DFT results

Within r2SCAN meta-GGA, Ni12Co2Mn (space group C2/m) is found to have a density of states within about 0.4 eV of the Fermi level of 1.051 states/eV per atom, a spin polarisation near the Fermi level of -71.55 %, a largest spin moment on one atom of 3.434 μB and an energy of mixing from CoNi4 and MnNi4 in the R-3m structure of -19.84 meV/atom.

Si substituting for Ge in Ti5GeSb2 (space group C2/c) (1 in 4) was studied in HSEsol, where its density of states within about 0.4 eV of the Fermi level equals 0.544 states/eV per atom.

A15 Cr3Ru (space group Pm-3n) was studied in DFT (PBEsol), where its density of states within about 0.4 eV of the Fermi level equals 1.299 states/eV per atom.

A neutral Sn vacancy in Rh2PtSn (space group P4/mmm) (32-atom cell) was studied in HSE06 hybrid DFT, where its density of states within about 0.4 eV of the Fermi level equals 0.559 states/eV per atom.

Zn3Au2Ni (space group P4/mmm) was studied in SG4, where its density of states within about 0.4 eV of the Fermi level equals 0.354 states/eV per atom.

A neutral N vacancy defect in Nb3SiN (space group Cmcm) (periodic cell with 30 atoms) was studied in HSE12s, where its density of states within about 0.4 eV of the Fermi level equals 0.364 states/eV per atom.

Within r2SCAN meta-GGA, manganese aluminum boride MAB phase is found to have a density of states within about 0.4 eV of the Fermi level of 0.402 states/eV per atom, a spin polarisation near the Fermi level of 36.74 % and a largest spin moment on one atom of 0.512 μB. Measurements on it find an ordered moment of 0.71 μB (for Mn, 1.6 K, neutron powder diffraction).

Within HSE06 hybrid DFT, a neutral Ir self-interstitial in IrRh3Ge4 (space group Pm) (periodic cell with 32 atoms) is found to have a density of states within about 0.4 eV of the Fermi level of 0.257 states/eV per atom.

Within r²SCAN+SOC, neutral Ga on the Rh site in GaRh2V (space group P4/mmm) (periodic cell with 32 atoms) is found to have a density of states within about 0.4 eV of the Fermi level of 0.599 states/eV per atom.

Within DFT (PBEsol), MgNiIn (space group Pnma) is found to have a density of states within about 0.4 eV of the Fermi level of 0.483 states/eV per atom.

Within HSE06 hybrid DFT, a Li-on-Ag substitution in Ag3Pd (space group P63/mmc) (1/18 substitution) is found to have a density of states within about 0.4 eV of the Fermi level of 0.225 states/eV per atom.

A neutral Al vacancy defect in AlNb2 (space group I4/mcm) (periodic cell with 24 atoms) was studied in HSEsol, where its density of states within about 0.4 eV of the Fermi level equals 0.589 states/eV per atom.

Within HSE06 hybrid DFT, Al4Ir7RuTi4 (space group C2/m) (small pair separation) is found to have a density of states within about 0.4 eV of the Fermi level of 0.220 states/eV per atom.

Within DFT (PBEsol), Sr3LaFe4O12 (space group Im-3m) is found to have a density of states within about 0.4 eV of the Fermi level of 0.305 states/eV per atom and a largest spin moment on one atom of 2.735 μB.

Within r2SCAN meta-GGA, Mo substituting for Nb (site 3 of 7) in TiNb7Al4C4 (space group P3m1) (3.57% Mo) is found to have a density of states within about 0.4 eV of the Fermi level of 0.352 states/eV per atom.

A N-on-S substitution (next to 1 Hf and 2 Sn) in SnNbHf2S8 (space group P2/m) (1/16 substitution) was studied in rVV10, where its density of states within about 0.4 eV of the Fermi level equals 0.216 states/eV per atom.